Computed values

HSE06 hybrid DFT predicts that rhombohedral ZnMoO$_{3}$ (space group R$\bar{3}$) has a calculated band gap of 0.0 eV. DFT (PBEsol) gives trigonal Nb$_{3}$Co$_{8}$Pt (space group P3m1) (at a pressure of 3 GPa) a calculated band gap of 0.0 eV. HSE06+D3 gives monoclinic gold(III) chloride (space group P2$_{1}$/c) (at a pressure of 4 GPa) a calculated band gap of 2.3 eV. mBEEF gives monoclinic Mg$_{2}$HgZnSe$_{3}$S (space group Cm) (at a pressure of 4.5 GPa) a calculated band gap of 2.1 eV. HSE06 hybrid DFT predicts that cubic CuInC$_{4}$N$_{4}$ (space group P$\bar{4}$3m) has a calculated band gap of 4.6 eV. HSE06 hybrid DFT gives orthorhombic CuScGaTe$_{4}$ (space group P222) a calculated band gap of 0.0 eV. r2SCAN+rVV10 gives MoWTe4 (space group P-6m2) a calculated band gap of 0.9 eV. HSE06 hybrid DFT predicts that Co3Cu2 (space group R-3m) has a calculated band gap of 0.0 eV. GW (G₀W₀@PBEsol) predicts that stishovite (silica) (space group P4$_{2}$/mnm) has a calculated band gap of 8.2 eV. In experiments on SiO2 (P42/mnm), the optical gap is 8.75 eV (single crystal, 290 K, optical absorption threshold). HSE06 hybrid DFT predicts that monoclinic In$_{6}$AlAsP$_{2}$Sb$_{4}$ (space group Cm) has a calculated band gap of 0.5 eV. r2SCAN meta-GGA gives monoclinic Pb$_{5}$SO$_{8}$ (space group P2$_{1}$/c) (remark: doubtful: the cell may not be fully relaxed) a calculated band gap of 2.8 eV. DSH gives rhombohedral Pb$_{6}$MoW$_{3}$O$_{18}$ (space group R3) a calculated band gap of 4.4 eV. r2SCAN meta-GGA gives monoclinic Ru$_{3}$AgCu$_{4}$ (space group Cm) a calculated band gap of 0.0 eV. r2SCAN50 gives rhombohedral In$_{3}$VO$_{7}$ (space group R3m) a calculated band gap of 7.6 eV. HSE06 hybrid DFT predicts that InGa3Al4N2P6 (space group Cm) (+2.4% shear strain between [100] and [010]) has a calculated band gap of 0.0 eV. HSEsol gives stolzite (lead tungstate) (under uniaxial strain of +1% in the [001] direction, other dimensions fixed) a calculated band gap of 4.5 eV. Experiment gives unstrained PbWO4 (I41/a) an optical gap of 4.3 eV (exciton peak from polarized reflectivity).